Benchmark for L10 TiIr

Lattice constant c. In the lab it is 3.446 Å (diffraction) and 3.499 Å (diffraction). Calculations give 3.488 Å with r²SCAN and 3.473 Å with GGA-PBEsol.

Lattice constant a. Experiment gives 2.948 Å (diffraction), 2.925 Å (diffraction) and 2.915 Å (tetragonally distorted CsCl type). Calculations give 2.899 Å with GGA-PBEsol and 2.924 Å with r²SCAN.

Volume. In the lab it is 14.74 Å³/atom (diffraction) and 15.21 Å³/atom (diffraction). Calculations give 14.95 Å³/atom with GAM, 14.6 Å³/atom with GGA-PBEsol, 14.27 Å³/atom with DFT-LDA, 14.75 Å³/atom with HSE, 14.87 Å³/atom with r²SCAN, 14.44 Å³/atom with HSEsol, 15.15 Å³/atom with SevenNet-l3i5 (machine-learned potential), 14.83 Å³/atom with r2SCAN+rVV10, 15.1 Å³/atom with GGA-PBE, 14.55 Å³/atom with AM05, 14.69 Å³/atom with WC, 14.59 Å³/atom with N12, 14.86 Å³/atom with r2SCAN+SOC and 14.84 Å³/atom with TPSS.